Calculated properties

* alpha-disodium disulfide (space group P-62m, no. 189): HSE06 hybrid DFT calculated E_gap 1.99 eV
* Al2PAs (space group P-4m2), +2% uniaxial strain along [110], other dimensions held: HSE06@PBE calculated E_gap 2.10 eV
* rhombohedral I2KNa (space group R-3m, no. 166), (0001) biaxial strain, ε = -1.5%: GW (G0W0@PBE) calculated E_gap 5.93 eV
* InGaP2 (space group Cm): DFT (PBEsol) calculated E_gap 0.73 eV; vs measured: Ga0.5In0.5P (alloy, F-43m): band gap 1.98 eV
* monoclinic Mo3S3Se3Te2W (space group Pm, no. 6): HSE06@PBE calculated E_gap 1.10 eV
* rhombohedral MgO2Zn (space group R-3m, no. 166), uniaxially strained by +3% along [11-20], zero transverse strain: DFT-LDA calculated E_gap 2.28 eV; vs measured: Mg0.5Zn0.5O (alloy): band gap 4.5 eV (film, metastable solid solution)
* hexagonal MoS4Ta (space group P-6m2, no. 187), (0001) biaxial strain, ε = +1.2%: vdW-DF-cx calculated E_gap 0.00 eV
* hexagonal AsGa3N2 (space group P63mc, no. 186), lattice fixed to that of Ga3N2P: DFT (PBEsol) calculated E_gap 0.00 eV
* cubic perovskite caesium lead chloride: WC calculated E_gap 1.97 eV
* rhombohedral GeSeSn4Te4 (space group R3m, no. 160), lattice fixed to that of Pb4GeSeTe4: optB88-vdW calculated E_gap 0.35 eV
* cubic AlGaO3 (space group Pm-3m, no. 221): DFT (PBEsol) calculated E_gap 0.00 eV; vs measured: AlGaO3 (alloy, R-3c): band gap 6.45 eV (film, XPS energy-loss onset)
* orthorhombic HfO6Sr2Zr (space group Amm2, no. 38), P = 2 GPa: DFT (PBE) calculated E_gap 3.57 eV
* orthorhombic AlGa2P3 (space group C222, no. 21): PBE0@PBE calculated E_gap 2.92 eV
* tetragonal GeMoSi (space group I4mm, no. 107): SCAN calculated E_gap 0.00 eV
* chalcopyrite copper aluminium ditelluride: WC calculated E_gap 1.12 eV; vs measured: band gap 2.06 eV
* cubic aluminium nitride (space group F-43m, no. 216), (111) biaxial strain, ε = -2%: PBE0 calculated E_gap 5.23 eV; vs measured: unstrained AlN (zincblende, F-43m): band gap 5.4 eV (298 K)
* trigonal Ge7Si4Sn (space group P3m1, no. 156), +3% (0001) biaxial strain, out-of-plane dimension fixed: DFT-LDA calculated E_gap 0.00 eV
* rhombohedral GaInSc2Se6 (space group R3, no. 146): rVV10 calculated E_gap 0.27 eV
* rhombohedral As3Ga2In2Sb (space group R3m, no. 160), uniaxially strained by +1.5% along [0001], zero transverse strain: WC calculated E_gap 0.00 eV
* K4CdAsP (space group R3m): DFT (PBEsol) calculated E_gap 0.74 eV
* monoclinic BrClH4MgO2 (space group Cm, no. 8), lattice fixed to that of H4MnO2BrCl: HSE06 hybrid DFT calculated E_gap 5.58 eV
* hexagonal HfS2Te2W (space group P-6m2, no. 187): revPBE calculated E_gap 0.00 eV
* HfTiGe2O8 (space group I-42m), on the lattice of HfTiZr2O8: DFT (PBE) calculated E_gap 0.55 eV
* tetragonal Al2N4ScY (space group P-42m, no. 111): DFT (PBE) calculated E_gap 1.76 eV
* HgBr (space group I4/mmm), +2.25% shear strain between [110] and [001]: HSE06@PBE (remark: doubtful: the k-points may have missed a band edge, or a crossing of bands) calculated E_gap 2.70 eV
* trigonal ReS4Se4W3 (space group P3m1, no. 156), (0001) biaxial strain, ε = -1%: PBE+D3(BJ) calculated E_gap 0.00 eV
* monoclinic AlCu2InO4 (space group C2/m, no. 12): DFT (PBEsol) calculated E_gap 0.95 eV
* orthorhombic CrO12W3 (space group Pmmm, no. 47), lattice fixed to that of W3MoO12: DFT (PBE) (remark: doubtful) calculated E_gap 0.00 eV
* monoclinic sodium monosilicide (NaSi) (space group C2/c, no. 15), +2.4% (001) biaxial strain, out-of-plane dimension fixed: HSE06@PBE calculated E_gap 1.61 eV
* Li6MgF8 (space group Fm-3m): HSE06@PBE calculated E_gap 10.73 eV
* epsilon-indium(II) selenide: PBE0 calculated E_gap 1.64 eV; vs measured: band gap 1.31 eV (4 K, near-band-edge photoluminescence peak)
* Os4GeSi3 (space group R3), -3% biaxial strain in the (11-20) plane: DFT (PBEsol) calculated E_gap 0.23 eV